Computed values

hexagonal CdSe | PET-OMat-S (machine-learned potential) | volume: 29.9 Å³ per atom; vs measured: volume 28.05 Å³/atom (diffraction)
NbOI₂ (C2) | optB86b-vdW (remark: doubtful: it includes the strain energy of another functional's geometry) | formation energy: -1.64 eV per atom
AlScO₃ (R3c), Al-site Cd (Cd_Al), 1 of 8 replaced | PBE | substitution energy: 7.33 eV
stishovite (SiO₂), (0 0 1)-oriented surface, thickness t = 5.4 Å | PBE | ionization energy: 7.91 eV; vs measured: SiO2 (amorphous): ionisation energy 9.4 eV
ordered W₀.₅Mo₀.₅S₂ (Cm), 2D slab, 2L | HSE06@PBE (remark: doubtful) | electron affinity: 3.72 eV
thortveitite-type Mn₂P₂O₇ (C2/m) | PBE0 (remark: not the ground state) | calculated band gap: 5.27 eV
NbAlO₄ (Pnc2) | LDA | hole mass (harmonic mean over directions): 1.957 m_e
IrNi₃Si₄ (Pm), neutral antisite Si on the Ni sublattice (Si_Ni) (site 1 of 3), pure-element reservoirs, 32-atom supercell | PBE (remark: doubtful: it includes the strain energy of another functional's geometry) | formation energy: 2.40 eV
ordered In₀.₄Al₀.₄Ga₀.₂As (C2) | LDA | hole mass (harmonic mean over directions): 0.119 m_e | energy of mixing from In2Ga3As5 and In2Al3As5 in the C2 structure: 1.067 meV/atom
ordered ScTa₀.₅Nb₀.₅N₂O (Amm2) | revPBE (remark: doubtful: it includes the strain energy of another functional's geometry) | energy of mixing from ScNbN2O and ScTaN2O in the Cmmm structure: 0.413 meV/atom
beta-FeB(0 0 1) slab, thickness t = 5.9 Å | r2SCAN (remark: doubtful) | work function: 4.67 eV; vs measured: FeB (Pnma): work function 3.6 eV
NiMg₃F₈ (P2/m), neutral F vacancy (V_F) (site 3 of 4), 24 atoms per supercell | PBEsol | net spin moment of the cell: 3 μB | largest spin moment on one atom: 1.420 μB